First-principles data

* ordered Ge₀.₅Si₂.₅N₄ in Pm, No. 6, +1.5% uniaxial strain parallel to [010]: PET-OMAD-S (machine-learned potential) strain energy Es 3.093 meV/atom, uniaxial stress (tension positive) 6.196 GPa
* BiSb5Se9, sheet, +0.8% uniaxial strain in its plane, at right angles to a shortest lattice vector: WC me* 0.11 m_e
* TiNi₂Ag in Fm-3m, No. 225: GGA-PBE volume 14 Å3/atom
* PdNi₉Al₂ in P4/mmm, No. 123: GGA-PBE volume 12 Å3/atom
* Na₆Cl₅Br in Cmmm, No. 65: GGA-PBE maximum distance from Na to its first-shell neighbors 2.959 Å
* W₆AlSiC₄ in P-6m2, No. 187, +2% uniaxial strain parallel to [1-100]: GGA-PBEsol unit-cell parameter a 3.107 Å, lattice parameter c 17.74 Å, D_calc 13.68 g/cm³, average nearest-neighbor distance 2.218 Å, minimum first-shell coordination distance d_min of W 2.088 Å, maximum distance from W to its first-shell neighbors 2.217 Å
* Cu8S7Se in P3m1: SevenNet-l3i5 (machine-learned potential) volume 18 Å3/atom
* Mg2ZnO3 in P-3m1: GGA-PBE me* 0.30 m_e
* FePd in Pm-3m: SCAN (remark: not the ground state) net magnetization 1.8 μ_B/atom; vs measured: Fe0.5Pd0.5 (alloy, Fm-3m): saturation moment per atom 1.586 μB
* CdHgSTe in P4/mmm: r²SCAN volume 25 Å3/atom
* GaAlCO in P3m1, No. 156, +1.2% uniaxial strain parallel to [0001]: GGA-PBEsol volume 12 Å3/atom
* PbSb2Te4 in I-4m2: GGA-PBEsol formation energy from the elements -0.1 eV/atom